Simulation summary

Q: What does SevenNet-l3i5 (machine-learned potential) give for iridium silicide (Ir₃Si) (Pm3̄m, No. 221)?
A: The cell volume per atom is 14.0 A^3/atom.

Task: estimate the DFT (PBE) result for L10-ordered MnGa (pressure: 6 GPa).
Answer: relative change in volume ΔV/V_0 -3.858 %

Task: estimate the DFT (PBEsol) result for Ta₂NbWAl₁₂ intermetallic (Pmmm, No. 47) (pressure: 20 GPa).
Answer: a-axis lattice constant 3.686 Å, b lattice parameter 7.345 Å, cell length c 8.131 Å, D_calc 7.261 g/cm³, average nearest-neighbor distance 2.598 Å and smallest first-neighbour distance of tungsten 2.591 Å

Q: What does DFT (PBE) give for BAlN2 (P3m1)?
A: The total (electronic + ionic) dielectric constant is 9.9.

Task: estimate the DFT (PBEsol) result for SiGeO₄ (I4₁md, No. 109) (-1% [001] uniaxial strain).
Answer: lowest ω_opt(Γ) (< 0 if imaginary) 180.1 cm-1

Q: What does BLYP give for Sr2MgReO6 (Fm-3m) (remark: doubtful: the smearing may have much effect on the result)?
A: The magnetic moment is 0.08 μ_B/atom.

Task: estimate the r²SCAN+rVV10 result for rhenium niobium telluride (ReNbTe₄) (P3m1, No. 156) (pressure: 3 GPa).
Answer: DOS near E_F (about ±0.2 eV) 0.663 states/eV per atom

Q: What does MACE-MPA-0 (machine-learned potential) give for linnaeite (tricobalt tetrasulfide) ((001) biaxial strain, ε = +0.5%)?
A: The cell volume per atom is 14.4 A^3/atom.
As measured, unstrained Co3S4 (Fd-3m) has a volume of 14.91 Å³/atom (diffraction).

Task: estimate the DFT-LDA result for face-centered cubic copper (ε = +2.4% along [111], all other strain components zero).
Answer: DOS near E_F (about ±0.2 eV) 0.290 states/eV per atom, average electron speed at the Fermi level 11.14 10⁵ m/s, E_strain 4.919 meV atom⁻¹ and uniaxial normal stress (compression negative) 6.489 GPa

Task: estimate the DFT (PBE) result for Sn₂GeSi (Pm, No. 6).
Answer: a-axis lattice constant 7.507 Å, b lattice parameter 4.335 Å, cell length c 10.63 Å, D_calc 4.869 g/cm³, average nearest-neighbor distance 2.550 Å and angle between the a and c axes of the conventional cell 90.21 deg

Q: What does MACE-MPA-0 (machine-learned potential) give for 2H-barium manganite (P6₃/mmc, No. 194) ((0001) biaxial strain, ε = +1.5%)?
A: The E_strain is 4.053 meV atom⁻¹ and the average in-plane normal stress (+ tensile, − compressive) is 2.908 GPa.

Task: estimate the DFT-LDA result for SbB3N4 (Imm2) (remark: doubtful: it includes the strain energy of another functional's geometry).
Answer: formation energy per atom -0.28 eV/atom

Q: What does DFT (PBE) give for hafnium niobium tin oxide (HfNbSn₂O₈) (P4̄m2, No. 115)?
A: The cell volume per atom is 11.6 A^3/atom.

Task: estimate the DFT-LDA result for Na₂MgZn intermetallic (P6₃/mmc, No. 194) (fixed Na₂MgCd cell).
Answer: lowest ω_opt(Γ) (< 0 if imaginary) 45.51 cm-1

Q: What does PET-MAD-S 1.6 (machine-learned potential) give for tantalum niobium nitride (Ta₅NbN₃) (Cm, No. 8)?
A: The lowest ω_opt(Γ) (< 0 if imaginary) is 90.54 cm-1.

Q: What does PET-OMat-S (machine-learned potential) give for tantalum vanadium nitride (Ta₂VN₃) (P6̄, No. 174) ((0001) biaxial strain, ε = -0.75%)?
A: The cell volume per atom is 10.7 A^3/atom.

Task: estimate the MACE-MPA-0 (machine-learned potential) result for HfSiO₄ (hafnium orthosilicate) (P2₁, No. 4) ((001) biaxial strain, ε = -2%).
Answer: E_strain 0.505 meV atom⁻¹ and average in-plane normal stress (+ tensile, − compressive) -0.359 GPa

Task: estimate the DFT (PBE) result for a sheet of CdH2O2 (remark: doubtful).
Answer: ionization energy 4.51 eV

Q: What does r²SCAN+rVV10 give for Ni3PtSi4 (Pm)?
A: The DOS near E_F (about ±0.2 eV) is 0.286 states/eV per atom.

Task: estimate the MACE-MPA-0 (machine-learned potential) result for Ga6SbBi5 (Pmm2) (+2.4% uniaxial strain along [100], other dimensions held).
Answer: E_strain 4.199 meV atom⁻¹ and uniaxial normal stress (compression negative) 1.683 GPa

Q: What does DFT-LDA give for CuAs₂O₄ (copper(II) metaarsenite) (P4₂/mbc, No. 135) (remark: doubtful: the run may have ended in a false, metastable or unconverged electronic or spin state)?
A: The magnetic moment is 0.00 μ_B/atom.
Measurements on CuAs2O4 (P42/mbc) find a net moment of 0.15 μB/atom (at 1.85 K, by SQUID magnetometry, on randomly oriented crystals).

Task: estimate the DFT (PBE) result for NbN (Fm-3m).
Answer: cell volume per atom 10.9 A^3/atom
Experimentally, it has a volume of 10.47 Å³/atom (diffraction).

Task: estimate the GLLB-SC result for calcium zinc phosphide (CaZn₂P₂) (P3̄m1, No. 164) (+1.5% equibiaxial strain in (112̄0), other strain components zero).
Answer: hole effective mass (harmonic mean over directions) 0.259 m₀

Q: What does PBEsol+D3(BJ)+U give for strontium copper indium oxide (Sr₂Cu₃InO₇) (Pmmm, No. 47) (pressure: 4 GPa)?
A: The DOS near E_F (about ±0.4 eV) is 0.250 states/eV per atom.

Q: What does AM05 give for Mg3B5C (Amm2) (+2.4% biaxial strain in the (010) plane, other dimensions held)?
A: The DOS near E_F (about ±0.2 eV) is 0.163 states/eV per atom.

Task: estimate the PBE+D3(BJ) result for ScB5N6 (Amm2).
Answer: hole effective mass (harmonic mean over directions) 1.364 m₀

Q: What does DFT (PBEsol) give for silver copper indium selenide (AgCuIn₂Se₄) (Ama2, No. 40)?
A: The cell volume per atom is 26.5 A^3/atom.

Task: estimate the DFT-LDA result for Sc5InN6 (Cmmm) (remark: doubtful: the gap is so narrow that the bands may be inverted).
Answer: average electron effective mass 0.26 m₀

Task: estimate the DFT (PBEsol) result for indium ytterbium aluminum oxide (InYbAl₂O₆) (P3̄m1, No. 164) (pressure: 10 GPa).
Answer: average electron effective mass 0.40 m₀

Task: estimate the DFT (PBEsol) result for potassium tin phosphide (K₄SnP₂) (R3̄m, No. 166).
Answer: DOS near E_F (about ±0.2 eV) 0.834 states/eV per atom, G_VRH 7.61 GPa, E_VRH 19.64 GPa, C11 31.83 GPa, C12 12.40 GPa and C13 9.10 GPa

Q: What does PET-OMat-S (machine-learned potential) give for HfSi₃C₂Ge₂ (P3m1, No. 156)?
A: The cell volume per atom is 15.2 A^3/atom.

Q: What does GFN1-xTB (tight binding) give for Si₆CGe₅ (P3m1, No. 156)?
A: The cell volume per atom is 20.9 A^3/atom.